r2SCAN, of the electrons alone, at long wavelengths run on Na2PbSnF6 (R3, rhombohedral) finished: refractive index = 1.649, birefringence = 0.003
r2SCAN, of the electrons alone, at long wavelengths run on RbBe2(BO3)F2 (R32, rhombohedral) finished: refractive index = 1.470, birefringence = 0.071 [observed: size of the birefringence = 0.078 (at 400 nm)]
r2SCAN, of the electrons alone, at long wavelengths run on Tl2HfF6 (R3m, rhombohedral) finished: refractive index = 1.535, birefringence = 0.031
r2SCAN, of the electrons alone, at long wavelengths run on Li2O2 (P-6m2, hexagonal) finished: refractive index = 1.655, birefringence = 0.291
PBEsol, of the electrons alone, at long wavelengths run on NaPF6 (P6_322, hexagonal) finished: refractive index = 1.272, birefringence = 0.009
r2SCAN, of the electrons alone, at long wavelengths run on LuBO3 (P6322) finished: refractive index = 1.804, birefringence = 0.036
r2SCAN, of the electrons alone, at long wavelengths run on Li2Cu2ZrS4 (C2/m, monoclinic) finished: refractive index = 2.861, birefringence = 0.630
r2SCAN, of the electrons alone, at long wavelengths run on Ba2YTaO6 (I4/m) finished: refractive index = 2.065, birefringence = 0.009
r2SCAN, of the electrons alone, at long wavelengths run on ZrS3 (P2_1/m, monoclinic) finished: refractive index = 2.571, birefringence = 0.622
r2SCAN, of the electrons alone, at long wavelengths run on BaMoO4 (P-6, hexagonal) finished: refractive index = 1.859, birefringence = 0.372
r2SCAN, of the electrons alone, at long wavelengths run on Rb3Lu2(AsO4)3 (C2/c, monoclinic) finished: refractive index = 1.736, birefringence = 0.009
r2SCAN, of the electrons alone, at long wavelengths run on NaNbBr3Cl5 (P1) finished: refractive index = 2.006, birefringence = 0.460